## alpha-Na2B4O7 [P-1]
r²SCAN+rVV10 results
calculated band gap: 5.2 eV

## octalithium stannate [R-3, #148]
the Bethe-Salpeter equation (on r²SCAN's bands) results
binding energy of the lowest singlet exciton by the Bethe-Salpeter equation: 0.942 eV
height of the first bright exciton above the lowest singlet: 105 meV
separation of the lowest singlet from the first that isn't dark: 105 meV
total oscillator strength of the first bright exciton: 3.21 per nm³
best-polarised oscillator strength of the first bright exciton: 4.8 per nm³
height of the lowest singlet exciton above the lowest triplet: 288.6 meV

## K$_{2}$(NO$_{2}$)Cl [Pmc2$_{1}$, #26]
HSE06+D3 results
volume: 19 Å³/atom

## LuGe$_{3}$ [Cmcm, #63]
GGA-PBEsol results
logarithmic mean energy of the phonons that couple: 14.1 meV
London penetration depth without defects: 44 nm
coherence length without defects: 654 nm
spread of the superconducting gap over the Fermi surface: 63 %
product of λ and the phonons' mean square energy: 133 meV²

## rhombohedral LaGaO3 [R-3c], temperature: 300
r²SCAN results
share of the heat-carrying phonons' scattering that is by four-phonon collisions at 300 K by the Boltzmann equation in r2SCAN: 17 %
free path beyond which half of the heat is carried at 300 K by the Boltzmann equation in r2SCAN: 2.9 nm

## kesterite-type CZGeSe
HSE results
volume: 22 Å³/atom
experiment: Cu2ZnGeSe4 (I-42m): volume 21.73 Å³/atom (diffraction)

## BaOs$_{2}$B$_{2}$ [I4/mmm, #139]
r²SCAN+rVV10, for the best-conducting or the mean polarisation results
remark: above a zero of ε1 at 1.26 eV that is too damped to count
energy of the lowest plasmon for the best-conducting or the mean polarisation: 13.08 eV

## GeOSe [Cmc2$_{1}$, #36]
r²SCAN, of the electrons alone results
birefringence: 0.622
refractive index: 2.200

## Rb$_{2}$Au$_{3}$GeAs [R3m, #160]
HSE results
calculated band gap: 0.0 eV

## CsHfOF$_{3}$ [Pmmm, #47]
HSE results
calculated least direct gap: 6.08 eV

## Li$_{4}$PdHg$_{2}$Cd [R3m, #160]
r²SCAN results
calculated band gap: 0.0 eV

## germanium diphosphide [Pmc2$_{1}$, #26]
HSE results
calculated band gap: 1.9 eV

## CsCuZrSe$_{3}$ [Cmcm, #63]
r²SCAN, of the electrons alone, at long wavelengths results
birefringence: 1.036
refractive index: 2.914

## K$_{2}$AgAsCl$_{6}$ [Fm-3m, #225]
HSE results
calculated band gap: 1.9 eV

## Ag$_{6}$ClF$_{2}$ [P-3m1, #164]
r²SCAN+rVV10 results
formation energy: -0.6 eV/atom

## Ac$_{2}$PBr [R-3m, #166]
PBEsol with the coupling to phonons results
Sommerfeld coefficient γ: 4.27 mJ/(mol K²)